Calculated properties

As measured, KH (Fm-3m) has a = 5.71 Å (powder, 300 K). Within revTPSS, cubic KH (potassium hydride) in No. 225 is found to have a lattice constant a of 5.664 angstrom. In experiments on NaGe3P3 (Pmc21), the volume is 22.51 Å³/atom (93 K, diffraction). Within r²SCAN, NaGe3P3 in Pmc21 is found to have a volume of 22.7 Å³ per atom. In experiments on Au (Fm-3m), the bulk modulus is 171.7 GPa (cubic, 298 K, adiabatic). Within LDA, Au in Fm-3m is found to have a B_0 of 195 GPa. forsterite (dimagnesium silicate) in No. 62 was studied in HSE06+D3, where its elastic stiffness constant C33 equals 350 GPa, its elastic stiffness constant C44 equals 87.7 GPa and its elastic stiffness constant C66 equals 74.6 GPa. As measured, SrGeO3 (C2/c) has a volume of 15.91 Å³/atom (293 K, diffraction). Within r²SCAN, perovskite strontium metagermanate is found to have a volume of 11.0 Å³ per atom. BiMn2O5 in Pbam was studied in r²SCANh, where its aggregate shear modulus equals 76.6 GPa, its E_iso equals 196 GPa, its isotropic Poisson ratio ν equals 0.282, its elastic stiffness constant C11 equals 166 GPa, its elastic stiffness constant C12 equals 110 GPa and its elastic stiffness constant C13 equals 87.5 GPa. When KCuF3 (I4/mcm) is measured, a = 5.86, c = 7.853 Å (diffraction). Within optB86b-vdW, type-a potassium copper trifluoride is found to have a lattice constant a of 5.815 angstrom and a unit cell dimension c of 7.894 angstrom. Within RPBE, tetragonal CdSiP2 (cadmium silicon diphosphide) in No. 122 (remark: the highest of several in any direction) is found to have a Γ-point LO phonon wavenumber of 473 cm⁻¹. As measured, Ag8GeS6 (Pna21) has a formation enthalpy of -287.9 kJ/mol, or -0.1989 eV/atom (powder, 298 K, EMF with Ag4RbI5 solid electrolyte). Within r²SCAN+D4, argyrodite Ag8GeS6 is found to have an E_f of -0.23 eV per atom. Within HSEsol, tetragonal Ti2Na2Sb2O in No. 139 is found to have an E_f of -1.23 eV per atom. orthorhombic beryllium silicon nitride was studied in BEEF-vdW, where its B_0 equals 219 GPa. D022 TaPd3 in I4/mmm was studied in OFR2, where its total magnetic moment per atom equals 0.00 μB/atom.